| formula | space group | case | functional | remark | result | experiment |
|---|---|---|---|---|---|---|
| K3AlF6 | Fm-3m | +1% biaxial strain in the (001) plane | GW (G0W0@r²SCAN) | - | computed minimum vertical band gap 10.48 eV | - |
| C10H12Br2CuN4O2 | P-1 | at 1 GPa | r²SCAN+D3(BJ) | - | maximum local spin moment 0.557 μB | - |
| Hf2Ru | I4/mmm | - | PBEsol | - | reflectivity R(λ = 589 nm) 49.95 %; RI at 589 nm 4.105; optical extinction coefficient at a wavelength of 589 nm 2.597; RI at 193 nm 1.315; optical extinction coefficient at a wavelength of 193 nm 2.414 | - |
| Hf3PdSb2Zr3 | P-62m | - | PET-OMAD-S (machine-learned potential) | - | bulk modulus B_0 115 GPa | - |
| FeRh7 | I4/mmm | - | HSEsol | doubtful | cell volume per atom 13 Å³ per atom | - |
| AlFe2GaRh2Ti2 | P-4m2 | +6.75% shear strain between [100] and [001] | r²SCAN | - | E_strain 24.40 meV/atom; σ_shear 8.866 GPa | - |
| AsLi6P | P-6m2 | - | HSE06 | - | computed minimum vertical band gap 2.819 eV | - |
| CdSiF6 | R-3 | - | MS2 | - | cell volume per atom 13 Å³ per atom | - |
| CSe2 (carbon diselenide) | Pnma | - | MGGAC | doubtful | electron effective mass 1.51 m0 | - |
| Ca2InO6W | Fm-3m | at 2 GPa | r²SCAN | - | cell volume per atom 13 Å³ per atom | - |
| C2In12NP3 | P1 | +2.4% biaxial strain in the (001) plane | PBEsol | - | cell volume per atom 21 Å³ per atom | - |
| Ne (neon) | Fm-3m | - | HSEsol | doubtful: the result may owe much to the strain of another method's geometry | computed E_g 14.8 eV | Ne (Fm-3m): band gap = 21.58 eV (at an unstated temperature, by optical transmission, on a film) |
| Fe3MoNb2 | R-3m | - | PBEsol | - | ΔH_f -0.1 eV/atom | - |
| VGe2 (vanadium digermanide) | I4/mmm | - | HSE06 | - | elastic stiffness constant C13 80.31 GPa; elastic stiffness constant C33 308.1 GPa; elastic stiffness constant C44 159.5 GPa; Poisson's ratio (Voigt–Reuss–Hill average) 0.193; v_L (polycrystal) 6.424 km s⁻¹; transverse acoustic velocity v_T in polycrystalline form 3.963 km s⁻¹ | - |
| WSe2 (tungsten diselenide) | P-6m2 | at 2 GPa | GFN1-xTB (tight binding) | doubtful | direction-averaged hole mass m_h (harmonic mean) 1.553 m0 | WSe2 (monolayer, P63/mmc): hole mass = 0.45 m_e (monolayer, temperature dependence of Shubnikov-de Haas oscillation amplitude) |
| GaMnV | I4mm | - | PBEsol | - | frequency of the lowest Γ-point optical mode (negative values denote imaginary frequencies) 186.4 cm-1 | - |